Simulation summary

We ran r2SCAN+rVV10 on the (210) surface of PbPo [Fm-3m] and found that its surface energy is 0.39 J/m^2.
We ran r²SCAN on LiPtH₃ [Cmcm, no. 63] and found that its V/N is 9.4 Å³/atom.
When Cs₂VF₅ [Pnma, no. 62] is calculated with r2SCAN+U, the calculated minimum direct band gap is 1.83 eV.
We ran r²SCAN on Ti₃IrO (110) [Cmcm, no. 63] and found that its surface energy is 2.22 J/m^2.
We ran r²SCAN on HfCo₂B₂ (116) [I4/mmm, no. 139] (spin-unpolarized) and found that its work function is 4.21 eV.
We ran r2SCAN+U on Li₄Y₃VO₈ [C2, no. 5] and found that its crystallographic density Dx is 4.23 g/cm³ and its energy above the lowest-energy combination of other phases is 59 meV atom⁻¹.
When BaAs2P [P-1] is calculated with r2SCAN+rVV10, the V/N is 26.4 Å³/atom.
When Ti₇Ni₃ [P6₃mc, no. 186] is calculated with r²SCAN, the enthalpy of formation is -0.19 eV/atom.
When LiCrVO₄ [Imma, no. 74] is calculated with r2SCAN+U (remark: the magnetic order is undecided), the largest site-resolved magnetic moment is 2.40 μB, the saturation magnetization is 0.00 T and the energy gain of the FM state over the most stable alternative spin configuration is -16 meV per magnetic atom.
We ran AFQMC on the volume (with the RPA's size correction and r2SCAN's curve) on Sr2OsH6 [Fm-3m] and found that its bulk modulus K calculated with AFQMC is 56.1 GPa and its AFQMC atomic volume is 11.98 Å³/atom.
When manganese metagermanate ilmenite is calculated with HSE, the V/N is 10.4 Å³/atom. Experiment gives MnGeO3 (Pbca) a volume of 12.20 Å³/atom (diffraction).
When FeBeB [Pnma, no. 62] is calculated with r²SCAN, the enthalpy of formation is -0.25 eV/atom.
When chalcopyrite-type CuPN₂ (112) is calculated with r2SCAN+rVV10 (remark: may be polar), the surface energy is 1.89 J/m^2.
When LiVSi₂O₆ pyroxene is calculated with r2SCAN+U+rVV10, the enthalpy of formation is -2.88 eV/atom.
We ran r²SCAN on Fe₇Al₃ [C2/m, no. 12] and found that its largest site-resolved magnetic moment is 2.69 μB, its saturation magnetization is 1.62 T, its magnitude of the spin polarization at the Fermi level is 11 % and its energy gain of the FM state over the most stable alternative spin configuration is 55 meV per magnetic atom.
We ran HSE on wolframite-type gallium tantalate and found that its calculated minimum direct band gap is 5.38 eV.
We ran HSE on GeAs₂S₆ [R3, no. 146] and found that its calculated band gap Eg is 1.44 eV.
When CaMg₂Cu₂ [C2/m, no. 12] is calculated with r²SCAN, the net magnetization is 0.00 μB/atom.
When ThAl₂ [Fd3̄m, no. 227] is calculated with r²SCAN, the crystallographic density Dx is 7.32 g/cm³, the cohesive energy is 4.82 eV/atom and the N(EF) is 0.88 per eV per atom. In experiments on ThAl2 (AlB2 type, P6/mmm), the density is 6.85 g/cm³ (powder, X-ray density).
We ran r²SCAN on Zr₃N [R3̄c, no. 167] and found that its V/N is 18.2 Å³/atom.
We ran r2SCAN+rVV10 on alpha-BaZn₂As₂ [Pnma, no. 62] and found that its V/N is 22.8 Å³/atom. In the lab, BaZn2As2 (Pnma) shows a volume of 23.19 Å³/atom (diffraction).
We ran r2SCAN+U on spinel MnRh₂O₄ and found that its crystallographic density Dx is 6.70 g/cm³ and its energy above the lowest-energy combination of other phases is -15 meV atom⁻¹.
When Ba₃FeNb₂O₉ [P3̄m1, no. 164] is calculated with r2SCAN+U, the V/N is 13.9 Å³/atom.
When Fe₅CoGa₂ [P4̄m2, no. 115] is calculated with revTPSS, the V/N is 11.4 Å³/atom.
When Ti₅Sb (310) [C2/m, no. 12] is calculated with r²SCAN, the work function is 3.98 eV.
When Ti₂Si (001) [I4/mcm, no. 140] is calculated with r²SCAN, the work function is 4.42 eV.
We ran r²SCAN on the (111) surface of HfWTc2 [Fm-3m] and found that its surface energy is 3.26 J/m^2.
When calcium orthogermanate [P3̄m1, no. 164] is calculated with r²SCAN, the shear modulus is 45 GPa and the Young's modulus is 116 GPa.
When ScIn₃S₆ (001) [I4₁/amd, no. 141] is calculated with r²SCAN, the surface energy is 0.22 J/m^2.
When Mn₃Pd₇ (401̄) [C2/m, no. 12] is calculated with r²SCAN, the surface energy is 1.77 J/m^2.
When bismuth diselenide [C2/m, no. 12] is calculated with HSE, the calculated minimum direct band gap is 1.30 eV.
We ran r2SCAN+rVV10 on the (001) surface of C4H4N2 [Pnnm] and found that its surface energy is 0.20 J/m^2.